Calculated properties

Within r2SCAN+D3(BJ), V(Zn)⁰ in Hg₂ZnO₃ [Cmc2₁] (36-atom supercell, referenced to the pure elements) (remark: doubtful: it includes the strain energy of another functional's geometry) is found to have a formation energy of 6.2 eV.
Rb3RhF6 [P-3m1] was studied in HSE, where its calculated density equals 3.378 g/cc, its mean nearest-neighbor separation equals 2.225 angstrom, its lattice parameter a equals 6.232 angstrom, its cell parameter along the c axis equals 6.916 angstrom and its average nearest-neighbor distance for fluorine atoms equals 1.981 angstrom.
Within MS-PBEl, Hf₂C [Fd3̄m] is found to have a density of states within about 0.4 eV of the Fermi energy of 0.373 states/eV per atom.
Within SevenNet-l3i5 (machine-learned potential), NaRuBi₂O₆ [P2₁/c] (remark: not the ground state; without LO-TO splitting) is found to have a maximum zone-center phonon frequency (no LO-TO splitting) of 554 cm-1.
Within mBEEF, Cd substituting for In in BaAuIn2Ge [I4mm] (1 in 10) (remark: doubtful: it includes the strain energy of another functional's geometry) is found to have a substitutional energy of 0.2 eV.
Within WC, Ga(Fe) in Na₂FeSe₂ [Ibam] (1 out of 6) (remark: not the ground state; doubtful) is found to have a theoretical width of the largest electronic gap close to EF of 0.243 eV.
The (100) surface of SrAl2Te4 [I422] (8.2 Å film) was studied in HSE, where its theoretical band gap Eg equals 2.9 eV.
Within r²SCAN, Cu(Pt)⁰ in Pt₂NiCu₅ [Pmmm] (32-atom supercell, referenced to the pure elements) is found to have a formation energy of 0.5 eV.
The (110) facet of beta-TaNO [P2₁/c] (7.0 Å thick film) was studied in r²SCAN, where its IP equals 5.6 eV.
Within SevenNet-l3i5 (machine-learned potential), V(Cu)⁰ in CaCu₄In₈ [C2/m] (26-atom supercell, referenced to the pure elements) is found to have a formation energy of -0.1 eV.
CoPd4Pt4 [Cm] was studied in PET-OMat-S (machine-learned potential), where its G_VRH equals 60.65 GPa, its VRH Young's modulus equals 164.9 GPa, its highest zone-center phonon frequency of the computed cell equals 202.7 cm-1, its VRH Poisson's ratio equals 0.360, its vL (polycrystal) equals 4.219 km s⁻¹ and its shear sound speed (polycrystalline) equals 1.976 km s⁻¹.
The (100) surface of FeCoPtNi [I-4m2] (3.7 Å film) was studied in PBEsol+DMFT, where its largest persistent d-electron local moment in the paramagnet equals 2.892 μB and its largest instantaneous d-electron local moment equals 2.983 μB.
Within optB88-vdW, Ag substituting for Cu in Rh3Cu [I4/mmm] (25% Ag) is found to have a density of states within about 0.4 eV of the Fermi energy of 1.496 states/eV per atom.
As measured, PrSF (P4/nmm) has a = 3.957, c = 6.923 Å (diffraction). Within GGA-PBEsol, PrSF [P4/nmm] is found to have a lattice parameter a of 3.882 angstrom and a cell parameter along the c axis of 6.893 angstrom.
Within MACE-MPA-0 (machine-learned potential), Nb4CoPtAl6 [P-3m1] is found to have a G_VRH of 89.02 GPa, a VRH Young's modulus of 226.4 GPa, a highest zone-center phonon frequency of the computed cell of 441.4 cm-1, an alloy formation enthalpy from the P63/mmc parent compounds Nb₂CoAl₃ and Nb₂PtAl₃ of 3.374 meV per atom, a VRH Poisson's ratio of 0.271 and a vL (polycrystal) of 6.356 km s⁻¹.
ordered Hg₀.₇₅Zn₀.₂₅Te [Pc] was studied in LDA, where its formation enthalpy equals -0.1 eV/atom.
Within HSE, the (110) surface of Ga2NP [Pmc21] (9.1 Å film) is found to have an IP of 5.8 eV.
Within r²SCAN, a neutral Se vacancy in Cd3ZnSe4 [P-43m] (32-atom cell) is found to have a theoretical width of the largest electronic gap close to EF of 1.816 eV and a theoretical highest occupied to lowest unoccupied eigenvalue gap of 1.816 eV.
Bi₃Te₂Se₂ [C2/m] was studied in r2SCAN+D4, where its density of states within about 0.2 eV of the Fermi energy equals 0.359 states/eV per atom.
Within GGA-PBEsol, V(Mo)⁰ in Ta₃W₄Mo [R3] (32-atom supercell, referenced to the pure elements) is found to have a formation energy of 3.7 eV.
PdNiGeSi [Pmc2₁] was studied in r²SCAN, where its formation enthalpy equals -0.4 eV/atom.
Within GGA-PBEsol, HfZr₃CN₃ [P4mm] is found to have a stiffness matrix element C33 of 579.6 GPa, a stiffness matrix element C44 of 143.1 GPa, a VRH Poisson's ratio of 0.230, a vL (polycrystal) of 7.509 km s⁻¹, a shear sound speed (polycrystalline) of 4.447 km s⁻¹ and a Debye temperature derived from elastic moduli of 641.8 K.
Within GGA-PBEsol, the (010) facet of La₂NiRuO₆ [P2₁/c] (5.6 Å thick film) (remark: doubtful: the gap is so narrow that the bands may be crossed or inverted) is found to have a theoretical band gap Eg of 0.0 eV.
Mn(Mg) (5-fold site) in Mg₃BN₃ [P4/mmm] (1 out of 24) was studied in r²SCAN, where its lattice parameter a equals 3.088 angstrom, its cell parameter along the c axis equals 7.825 angstrom, its average nearest-neighbor distance at the 5-coordinate dopant site equals 2.228 angstrom and its per-atom volume change ΔV/V0 equals -0.041 %.
Within r²SCAN, Oᵢ⁰ in Y₂BiTe [R3̄m] (28 atoms per supercell) is found to have a density of states within about 0.4 eV of the Fermi energy of 0.335 states/eV per atom.
B(C) in TiTa₂C₂ [C2/c] (1 out of 12) was studied in MACE-MPA-0 (machine-learned potential), where its substitutional energy equals 0.8 eV.
V(Ti)⁰ in Ti₄CoBi₂ [C2/c] (28-atom supercell, referenced to the pure elements) was studied in GGA-PBEsol (remark: doubtful: it relaxed to a cell whose proportions differ from the given one's by over 8%), where its formation energy equals 2.1 eV.
Within r²SCAN, the (001) facet of Ir₂Ni [Pnma] (15.8 Å thick film) is found to have a surface energy of 2.6 J m⁻².
Within HSE, TiCrP₈ [C2] (remark: doubtful) is found to have a magnetization M of 0.0 μB per atom.
The (110) facet of Y₂RuNi [Fm3̄m] (4.7 Å thick film) was studied in GGA-PBEsol, where its electron work function equals 3.1 eV.
In₂Ga₁₄AsP₁₅ [Pm] was studied in AM05, where its theoretical width of the largest electronic gap close to EF equals 1.229 eV and its theoretical highest occupied to lowest unoccupied eigenvalue gap equals 1.229 eV.
Within r²SCAN, Mo₂Cr₂CN₃ [P3m1] is found to have a lattice parameter a of 2.786 angstrom and a cell parameter along the c axis of 10.87 angstrom.